## MgCd4S3Se2 in R3m, (11-20) surface, 6.3 Å film
HISS results
theoretical smallest valence-to-conduction band gap at the same k-point: 3.103 eV

## lithium tin bismuth telluride LiSn3BiTe5 in R3m, #160, (11-20) surface plane, 8.8 Å slab
HSEsol results
theoretical smallest valence-to-conduction band gap at the same k-point: 1.106 eV

## scandium bismuth selenide ScBi3Se6 in P2_1/m, #11, (010) surface plane, 4.0 Å slab
HSE06 results
theoretical smallest valence-to-conduction band gap at the same k-point: 1.970 eV

## gallium aluminum selenide GaAlSe3 in Cmc2_1, #36
GW (G0W0 from r²SCAN) results
theoretical smallest valence-to-conduction band gap at the same k-point: 3.123 eV

## iron tetraphosphide, slab cut parallel to the (110) plane, ≈9-Å-thick layer
HSE06 results
theoretical smallest valence-to-conduction band gap at the same k-point: 1.828 eV

## lead mercury selenide PbHg4Se5 in Imm2, #44, (100) surface plane, 8.8 Å slab
HISS results
theoretical smallest valence-to-conduction band gap at the same k-point: 1.753 eV

## In2Al3P4Sb in R3m, #160, (11-20) surface plane, 8.2 Å slab
HSE06 results
theoretical smallest valence-to-conduction band gap at the same k-point: 1.953 eV

## francium lithium arsenide FrLi2As, slab cut parallel to the (010) plane, thickness: approx. 14 Å, indexing: ordered cell, substitution: In for outermost Li
HSE06 results
theoretical smallest valence-to-conduction band gap at the same k-point: 1.605 eV

## rubidium lanthanum chloride Rb3LaCl6 in C2/m, #12, (010) surface plane, 16.0 Å slab
AM05 results
theoretical smallest valence-to-conduction band gap at the same k-point: 4.574 eV

## francium tin iodide Fr2SnI4, slab cut parallel to the (100) plane, ≈12-Å-thick layer, indices in the ordered crystal's lattice basis
HSE06 results
theoretical smallest valence-to-conduction band gap at the same k-point: 1.870 eV

## Al5PAsSb3 in Imm2, #44, (010) surface plane, 4.2 Å slab
LDA results
theoretical smallest valence-to-conduction band gap at the same k-point: 1.127 eV

## ZrS2Br2 in P-1, sheet, 2 layers
rVV10 results
theoretical smallest valence-to-conduction band gap at the same k-point: 1.482 eV

## monoclinic NaSbS2 in C2/c
LDA results
theoretical smallest valence-to-conduction band gap at the same k-point: 0.957 eV
lab value: NaSbS2 (alloy, Fm-3m): smallest direct gap = 2.0 eV (film, optical absorption)

## magnesium yttrium fluoride MgY2F8 in C2/m, #12
HSE06 results
theoretical smallest valence-to-conduction band gap at the same k-point: 9.591 eV

## pyrite-type FeTe2 in Pa-3
HSE06 results
theoretical smallest valence-to-conduction band gap at the same k-point: 1.067 eV

## Ga3NP2 in I-4m2
PBEsol+D3 results
theoretical smallest valence-to-conduction band gap at the same k-point: 0.258 eV